Formula, Space group, Case, Method, Result, observed
V5ReSi2, P-4m2, -, isotropic Eliashberg theory in r2SCAN, Tc (isotropic Migdal–Eliashberg) 0.0 K, -
SrSbO3, R-3, -, DFT (r2SCAN), volume 14.3 Å³ per atom, -
Ga3OBr5 (001), P-1, -, r2SCAN+rVV10, surface energy γ 0.11 J/m2, -
Ba2ZrTe2Se2, Pbam, temperature: 300, "derived from AMSET without the carriers' screening of phonons (r2SCAN's bands fitted to HSE06's, with spin-orbit coupling), and from the phonons' Boltzmann equation (r2SCAN+rVV10)", n-type zT_max at 900 K with κ_lat extrapolated from 300 K 0.55, -
Mn5Pt7, Pmmm, (102) surface, DFT (r2SCAN), surface energy γ 1.88 J/m2, -
InTe, Pnnm, carriers: holes, "PBEsol, with HSE06's band energies", "mobility of holes along the most favourable axis, computed using full matrix elements 160 cm2/V·s; hole mobility weighted by the density-of-states effective mass to the power 3/2 87 cm2/V·s; hole transport relaxation time τh 40 fs; magnitude of the Seebeck coefficient at a hole concentration of 10¹⁸ cm⁻³ in that model 430 μV/K; relative contribution of acoustic modes to the resistivity of holes, to the nearest 5% 5 %; hole density-of-states effective mass (HSE06 bands) 0.69 m0", -
Bi2HfO4Se, P21/c, -, r2SCAN+rVV10, ΔHf -2.11 eV atom⁻¹, -
Sc5Zr2AlC6O2, I4/mmm, -, DFT (r2SCAN), ΔHf -1.28 eV atom⁻¹, -
SnTe, P63mc, -, r2SCAN+rVV10, shear modulus μ 18 GPa; Young modulus 45 GPa, "SnTe (Fm-3m): shear modulus = 20.8 GPa (isotropic average of measured elastic constants), Young's modulus = 51.2 GPa (ultrasonic pulse echo)"
wurtzite BeTe, P63mc, -, hybrid DFT (HSE06), volume 22.3 Å³ per atom, -
TlBi, Pmma, -, r2SCAN+rVV10, ΔHf 0.01 eV atom⁻¹, -
Lu2CN, P4/mmm, (210) surface, DFT (r2SCAN), work function 2.82 eV, -
ScNbO4 (110), I41, -, DFT (r2SCAN), surface energy γ 0.73 J/m2, -
InSbSeS2, R-3m, -, optB86b-vdW, total magnetic moment per atom 0.00 μ_B/atom, -
WSb6O12, R-3, -, hybrid DFT (HSE06), computed electronic band gap 3.61 eV, -
Be2Ge5N8, Pmn21, -, DFT (r2SCAN), bulk modulus K 176 GPa, -